Calculated properties

Sc2Tb (R-3m), (0001) face | r2SCAN meta-GGA | surface energy: 1.12 J m-2
Nb4Bi5AgO18 (Cm) | r²SCAN+rVV10 | average volume per atom: 13.3 A^3/atom
Sr4Mn3O10 (Cmce) | r²SCAN+U | net magnetic moment μ: 0.00 μB/atom
Pt2PdMg8 (Immm) | r2SCAN meta-GGA | crystal density: 5.73 g/cm3 | E_compound − E_competing phases: 34 meV/atom | cohesive energy per atom: 3.21 eV/atom | density of states at the Fermi energy: 0.30 per eV per atom
AlFeNaH6 (F-43m), (111) face, non-spin-polarized | r2SCAN meta-GGA | surface energy: 0.14 J m-2
CuAu-type InMg | the RPA on formation and cohesion (on r²SCAN's orbitals) | RPA atomization energy per atom: 2.02 eV/atom
LiSn(PO4)(OH) (P-1) | r2SCAN meta-GGA | bulk modulus K: 60 GPa
Co2FeY2 (Immm), (013) face | r2SCAN meta-GGA | vacuum work function: 3.46 eV
Nb5Si3 (P63/mcm) | the RPA on the volume (on r²SCAN's orbitals) | V_RPA: 16.19 A^3/atom; vs expt.: Nb5Si3 (I4/mcm): volume 15.91 Å³/atom (diffraction)
Cd2Ge2As3P (C2) | HSE06 hybrid DFT | calculated lowest direct bandgap: 0.82 eV
Cs3Ca2Cl7 (I4/mmm) | r2SCAN meta-GGA | crystal density: 2.96 g/cm3 | E_compound − E_competing phases: -1 meV/atom | cohesive energy per atom: 3.84 eV/atom
Rb2Ge2S5 (C2/c) | HSE06 hybrid DFT | calculated lowest direct bandgap: 3.58 eV
GaNi3Sc3 (Cmcm), (021) face, non-spin-polarized | r2SCAN meta-GGA | vacuum work function: 3.20 eV
barium bromoiodide (BaIBr) (Pnma) | r²SCAN+rVV10 | G: 14 GPa | elastic modulus (E): 37 GPa
Fe2YSi2 (I4/mmm) | r2SCAN meta-GGA | heat of formation: -0.58 eV/atom
GaGeAs (Imm2) | AFQMC on cohesion (against r²SCAN+rVV10) | AFQMC correction to E_coh: -0.08 eV/atom
TiSrN2 (P4/nmm) | HSE06 hybrid DFT | calculated lowest direct bandgap: 1.96 eV; vs expt.: band gap 1.63 eV (polycrystal, optical absorption edge)
MoLuO4 (C2/c) | r²SCAN+U | calculated lowest direct bandgap: 1.29 eV
ordered In0.5Al0.5N (Pmc21), (100) face | r2SCAN meta-GGA | surface energy: 1.85 J m-2
marcasite-type OsAs2 | derived from DFT (r²SCAN) | starting DFT (r2SCAN) gap for G0W0: 0.82 eV
AlGa2N3 (Cmc21) | r2SCAN meta-GGA | crystal density: 5.22 g/cm3 | E_compound − E_competing phases: 1 meV/atom | cohesive energy per atom: 4.92 eV/atom
Co10FeB3 (Fm-3m) | r2SCAN meta-GGA | bulk modulus K: 224 GPa
Tm3Cu4Ge4 (Immm) | r2SCAN meta-GGA | average volume per atom: 16.9 A^3/atom; vs expt.: volume 17.05 Å³/atom (diffraction)
Ta2Nd2CaN6 (I4/mmm) | r2SCAN meta-GGA | bulk modulus K: 150 GPa
lithium permanganate (LiMnO4) (P21/c) | r²SCAN+rVV10 | average volume per atom: 11.6 A^3/atom; vs expt.: LiMnO4 (Cmcm): volume 12.27 Å³/atom (diffraction)
Fe20Nb3B6 (Fm-3m), (111) face | r2SCAN meta-GGA | surface energy: 2.44 J m-2
Cd2Li2O3 (R-3m) | r2SCAN meta-GGA | average volume per atom: 10.9 A^3/atom
NaAsTe2 (C2) | HSE06 hybrid DFT | calculated lowest direct bandgap: 1.28 eV | calculated Eg (with SOC): 0.82 eV
Fe5B2 (Cmmm) | r2SCAN meta-GGA | net magnetic moment μ: 1.74 μB/atom
full-Heusler SnMnNi2 | r2SCAN meta-GGA | heat of formation: -0.24 eV/atom; vs expt.: formation enthalpy -119 kJ/mol (give or take 0.03, by high-temperature direct reaction calorimetry)
Co6Y12Te (Im-3), (110) face | r2SCAN meta-GGA | surface energy: 1.01 J m-2
Sc3SiTe2 (C2/m) | r²SCAN+rVV10 | crystal density: 4.89 g/cm3 | E_compound − E_competing phases: 2 meV/atom | cohesive energy per atom: 4.96 eV/atom | density of states at the Fermi energy: 0.42 per eV per atom